Compound; Space group; System; Theory; Remark; Result; experiment
alpha-lithium hexafluoroaluminate; -; -; r2SCAN meta-GGA; -; "Raman shift of the strongest line 560 cm^-1; area fraction of the most intense Raman line in per cent 61; differential Raman cross section per unit volume of the strongest line 5.7 ×10⁻⁹ per cm per sr; Raman efficiency summed over all modes 9.3 ×10⁻⁹ per cm per sr; average electronic dielectric constant 1.93"; -
IrBi2; P2_1/c, #14; -; HSE06 + SOC; -; "intrinsic charge-carrier density (n_i, 300 K) 1.6e+18 cm⁻³; intrinsic charge-carrier density (n_i, 600 K) 1.1e+19 cm⁻³; intrinsic charge-carrier density (n_i, 900 K) 4e+19 cm⁻³"; -
C7H7NO6Zn; C2/c; -; r2SCAN+rVV10; -; "square root of the a-axis mean-square displacement of O at 298 K 0.128 Å; root mean square displacement (RMSD) of O along the crystallographic b axis at 298 K 0.120 Å; root-mean-square displacement of oxygen along the c axis at 298 K 0.174 Å"; -
NaGe2VO6; C2/c, #15; 600 K; r2SCAN+U; -; "κ_L along a 2.3 W/(m·K); lattice contribution to the b-axis thermal conductivity 2.6 W/(m·K); c-axis phonon thermal conductivity k_ph 3.3 W/(m·K)"; -
TiGeSb; P4/nmm; -; r2SCAN meta-GGA; -; phonon cutoff energy 33 meV; -
delafossite CuInO2; R-3m; -; r2SCAN meta-GGA; without LO-TO splitting; highest-frequency Γ mode without LO–TO splitting 671 cm^-1; highest zone-centre phonon 678 cm⁻¹ (3-layer polytype, powder, Raman)
Sr4ZrTi3O12; Pmmm, #47; -; r2SCAN meta-GGA; "has imaginary modes; without LO-TO splitting"; highest-frequency Γ mode without LO–TO splitting 835 cm^-1; -
InAlF6; R-3, #148; -; r2SCAN meta-GGA; -; "root-mean-square displacement of indium along the c axis at 298 K 0.076 Å; root-mean-square displacement of indium perpendicular to the c axis at 298 K 0.081 Å; root-mean-square displacement of aluminum along the c axis at 298 K 0.075 Å; root-mean-square displacement of aluminum perpendicular to the c axis at 298 K 0.080 Å; root-mean-square displacement of fluorine along the c axis at 298 K 0.110 Å; root-mean-square displacement of fluorine perpendicular to the c axis at 298 K 0.107 Å"; -
NbS2Br2; C2/m, #12; 300 K; r2SCAN+rVV10; -; "κ_ph 4.8 W/(m·K); isotope-pure lattice thermal conductivity (LTC) 4.9 W/(m·K); polycrystalline lattice thermal conductivity (100 nm grain size) 3.1 W/(m·K); lattice thermal diffusivity 3.2 mm²/s; heat capacity at constant volume (C_v) 1.53 MJ/(m³ K); anharmonic linewidth/frequency (heat-capacity-weighted, %) 1.1"; -
Ce3ZnAlS7; P63; at 600 K; r2SCAN meta-GGA; -; "κ_L along a 0.83 W/(m·K); lattice contribution to the b-axis thermal conductivity 0.83 W/(m·K); c-axis phonon thermal conductivity k_ph 1.1 W/(m·K)"; -
Mn3FeO8; P6_3mc, #186; -; r2SCAN+U; -; "first moment of the normalized manganese partial phonon density of states 335 cm^-1; first moment of the normalized iron partial phonon density of states 277 cm^-1; first moment of the normalized oxygen partial phonon density of states 479 cm^-1"; -
spinel CuAl5S8; -; -; r2SCAN meta-GGA; -; "maximum e_33 over all directions 0.06 C/m²; maximum longitudinal piezoelectric coefficient d_33* 0.5 pC/N; maximum shear piezoelectric charge constant 0.8 pC/N; absolute value of the hydrostatic piezoelectric modulus d_h 0.0 pC/N; max. longitudinal piezo voltage constant g 4.8 mV m/N; maximum thickness-mode electromechanical coupling coefficient k_t² 0.0 %"; -
PbAs2O6; P-31m, #162; CB electrons; r2SCAN + SOC; -; "Seebeck coefficient S at T = 900 K and doping concentration 1e+18 cm⁻³ -513 μV K⁻¹; Seebeck coefficient S at T = 900 K and doping concentration 1e+19 cm⁻³ -318 μV K⁻¹; Seebeck coefficient S at T = 900 K and doping concentration 1e+20 cm⁻³ -142 μV K⁻¹"; -
Ba8HfTi7O24; I4mm; electrons; r2SCAN + SOC; -; "maximum power factor divided by relaxation time at room temperature 7.0 ×10¹⁰ W/(m K² s); maximum power factor divided by relaxation time at 600 K 13 ×10¹⁰ W/(m K² s); maximum power factor divided by relaxation time at 900 K 20 ×10¹⁰ W/(m K² s)"; -
Ba3NpF10; Cmcm, #63; -; r2SCAN meta-GGA; -; ΔH_f -4.16 eV/atom; -
Nb2Ru3Ge2; R3m, #160; holes; HSE06 + SOC; -; "maximum power factor divided by relaxation time at room temperature 13 ×10¹⁰ W/(m K² s); maximum power factor divided by relaxation time at 600 K 34 ×10¹⁰ W/(m K² s); maximum power factor divided by relaxation time at 900 K 64 ×10¹⁰ W/(m K² s)"; -